First-principles data

Task: estimate the PBEsol result for an AlPt<sub>4</sub>Sc<sub>2</sub>Si(010) slab [Amm2, No. 38] (5.3 Å thin film) (remark: doubtful).
Answer: electronic DOS in a window of about ±0.2 eV centered on the Fermi energy 0.584 states/eV per atom

Q: What does HSE06 give for Au<sub>2</sub>RhSc<sub>3</sub> [P4/mmm, No. 123] (remark: doubtful)?
A: The electronic DOS in a window of about ±0.2 eV centered on the Fermi energy is 0.447 states/eV per atom.

Q: What does HSE06 give for SnTiV [I4/mmm, No. 139]?
A: The electronic DOS in a window of about ±0.2 eV centered on the Fermi energy is 0.489 states/eV per atom.

Task: estimate the r2SCAN+rVV10 result for Co<sub>5</sub>RuTaTi [Pmm2, No. 25].
Answer: electronic DOS in a window of about ±0.4 eV centered on the Fermi energy 1.040 states/eV per atom

Q: What does GAM give for Ag incorporated on the Ni sublattice (next to 3 Al, 1 Cu, 3 Ni and 4 Ti) in Al<sub>2</sub>CuNi<sub>3</sub>Ti<sub>2</sub> [P3m1, No. 156] (1 out of 12)?
A: The electronic DOS in a window of about ±0.4 eV centered on the Fermi energy is 0.709 states/eV per atom.

Task: estimate the r²SCAN result for an AsAuN<sub>2</sub>Ti<sub>4</sub>(11-20) slab [P-6m2, No. 187] (4.6 Å thin film).
Answer: ⟨d<sub>NN</sub>⟩ 2.166 Å, z<sub>max</sub> − z<sub>min</sub> of the slab's atomic positions 3.880 Å and minimum atomic pair distance r<sub>min</sub> 1.916 Å

Q: What does optPBE-vdW give for the (100) surface of Cs2ReFBr5 [I4mm] (14.9 Å film) (remark: not the ground state)?
A: The magnetization M is 0.33 Bohr magnetons per atom.

Task: estimate the MS-PBEl result for a neutral Yb monovacancy in GeMgYb [Pnma, No. 62] (24-atom supercell, elemental reference states) (remark: doubtful: it includes the strain energy of another functional's geometry).
Answer: energy of formation 2.83 eV

Task: estimate the HSE06 result for a Bi<sub>2</sub>La<sub>2</sub>PSc<sub>2</sub>(100) slab [I4/mmm, No. 139] (4.8 Å thin film).
Answer: work function Φ 2.92 eV

Task: estimate the HSE06 result for GeP<sub>4</sub>RuSn<sub>3</sub> [P1, No. 1].
Answer: energy relative to the composition-weighted average of Ge<sub>4</sub>RuP<sub>4</sub> and Sn<sub>4</sub>RuP<sub>4</sub> in their P1 forms 27.22 meV/atom

Task: estimate the HSEsol result for a thin film exposing the (010) face of HfSc<sub>5</sub>Zn<sub>6</sub> (around 14 Å thick, {110} surface in the parent cubic setting, substitutional Zr on the outermost Sc sites).
Answer: work function Φ 4.22 eV

Q: What does BLYP give for a Cu<sub>5</sub>La<sub>4</sub>Y(110) slab [P4/mmm, No. 123] (10.0 Å thin film) (remark: doubtful: it includes the strain energy of another functional's geometry)?
A: The surface energy is 0.69 J m⁻².

Task: estimate the r²SCAN result for an AlCr<sub>5</sub>(101) slab [P4/mmm, No. 123] (5.5 Å thin film) (remark: doubtful).
Answer: work function Φ 3.76 eV

Q: What does PET-OMat-S (machine-learned potential) give for BiCa<sub>2</sub>CdSb [Cmc2<sub>1</sub>, No. 36]?
A: The lowest optical-branch frequency at the BZ center (negative for an imaginary mode) is 34.04 1/cm.

Q: What does PBEsol+D3(BJ) give for zincblende CdS [F-43m, No. 216]?
A: The atomic volume is 24.4 A^3/atom.
In experiments on it, the volume is 24.81 Å³/atom (diffraction).

Q: What does r²SCAN give for a HfIrNb<sub>2</sub>O<sub>8</sub>(100) slab [Cmmm, No. 65] (10.2 Å thin film)?
A: The computed energy band gap is 0.00 eV.